HSE06@PBE predicts that a 2D form of Cl₃Mo (isotropic in-plane strain of +3.6%) has a calculated minimum direct band gap of 0.658 eV and a max. atomic spin moment m_s of 0.000 Bohr magnetons.
DFT-PBEsol gives Ba₂O₆SnTi (space group No. 123) ((001) plane strained biaxially by +3%) a calculated VBM–CBM gap of 1.72 eV.
MACE-MPA-0 (machine-learned potential) gives Sn4C3Ge (space group P-43m) (remark: without LO-TO splitting) a highest phonon wavenumber at q = 0 (without LO–TO splitting) of 493 cm-1.
DFT-PBE predicts that Cu₂S₄SnZn (space group No. 121) has a cell parameter a of 5.464 Å, a lattice parameter c of 10.96 Å, a calculated density of 4.460 g/cm³, a mean NN distance of 2.343 Å, a shortest bond length from Zn to its first coordination sphere of 2.376 Å and a maximum distance from Zn to its first-shell neighbors of 2.376 Å. Experiment gives it a = 5.427, c = 10.848 Å (kesterite, powder, X-ray diffraction) and a density of 4.54 g/cm³ (kesterite, powder, measured density, not X-ray, direct density measurement).
DFT-PBE predicts that SiGeO4 (space group Pnc2) has a static dielectric constant ε_0 of 13.7.
DFT-r2SCAN predicts that Mn3RuGe4 (space group R3) (at 4 GPa) has a DOS near E_F (about ±0.2 eV) of 0.380 states/eV per atom, a spin polarization near the Fermi level of -16.23 % and a max. atomic spin moment m_s of 2.926 Bohr magnetons.
PET-OMat-S (machine-learned potential) predicts that chalcopyrite AgInSe2 (space group I-42d) has an atomic volume of 29.0 Å³/atom. Experiment gives it a volume of 27.00 Å³/atom (diffraction).
DFT-PBEsol gives Cl₆Cs₂ScTl (space group No. 225) a directionally averaged hole effective mass (harmonic mean) of 0.654 m_0.
DFT-r2SCAN predicts that CTa (space group No. 156) has an atomic volume of 13.9 Å³/atom. In the lab, CTa (Fm-3m) shows a volume of 11.04 Å³/atom (diffraction).
WC predicts that CaZn3O4 (space group Amm2) has a lowest optical-branch frequency at the BZ center (negative for an imaginary mode) of 45.06 cm-1.
DFT (LDA) predicts that CrBr2 (space group P-1) has a max. atomic spin moment m_s of 4.011 Bohr magnetons.
DFT-PBE predicts that Al₃As₂P (space group No. 44) (uniaxial strain ∥ [100]: +1%) has a maximum distance from As to its first-shell neighbors of 2.481 Å and an average lateral strain of -0.246 %.